Calculated properties

r²SCAN run on silica (P3₁21, no. 152), at 9 GPa finished: calculated minimum direct energy gap = 6.983 eV [experimental value: SiO2 (P42/mnm) at ambient pressure: optical gap = 8.75 eV (single crystal, 290 K, optical absorption threshold)]
PBEsol run on zincblende zinc selenide (F4̄3m, no. 216), +1.2% biaxial strain in the (001) plane (remark: doubtful) finished: average high-frequency dielectric constant = 7.521, orientationally averaged refractive index in the long-wavelength limit = 2.742 [experimental value: unstrained ZnSe (F-43m): refractive index = 2.66 (at 588 nm); unstrained ZnSe (cubic, F-43m): electronic permittivity = 5.9]
MACE-MPA-0 (machine-learned potential) run on Mn₂Sc (P6₃/mmc, no. 194) finished: ΔEf = -0.20 eV/atom
PBE run on AgInO (Cmme, no. 67) finished: mass per unit volume = 6.429 g/cc, mean nearest-neighbour distance = 2.168 Å, unit cell dimension a = 6.447 Å, unit-cell edge length b = 8.482 Å, ⟨d⟩ from the Ag site to its 2 NNs = 2.097 Å
MACE-MPA-0 (machine-learned potential) run on Ga₂Nb₃Ta₃ (Pmm2, no. 25) finished: incompressibility = 125 GPa
r2SCAN+rVV10 run on PZO (P4mm, no. 99) finished: atomic volume = 14.5 Å³/atom [experimental value: PbZrO3 (Pbam): volume = 14.27 Å³/atom (100 K, diffraction)]
SevenNet-l3i5+D3(BJ) (machine-learned potential) run on ZrSSe, sheet, +0.5% biaxial strain in its plane finished: lowest Γ-point phonon frequency excluding acoustic modes (imaginary reported as negative) = 121.7 cm^-1
GFN1-xTB (tight binding) run on GeSi₅C₆ (P3m1, no. 156), at 2 GPa finished: electron band mass = 0.64 m₀
r2SCAN+D3(BJ) run on Ag2O3 (Pn-3m) finished: DOS near EF (about ±0.2 eV) = 0.730 states/eV per atom
PBE run on rubidium graphite (Fddd, no. 70), +2.4% uniaxial strain along [010] finished: uniaxial stress (tension positive) = 12.86 GPa
RPBE+SOC run on lanthanum yttrium oxide (P3̄m1, no. 164), +3.6% biaxial strain in the (0001) plane, other dimensions held finished: calculated minimum direct energy gap = 3.644 eV
PBEsol run on AgKBr₂ (P3̄m1, no. 164), -1.5% biaxial strain in the (0001) plane finished: atomic volume = 27.6 Å³/atom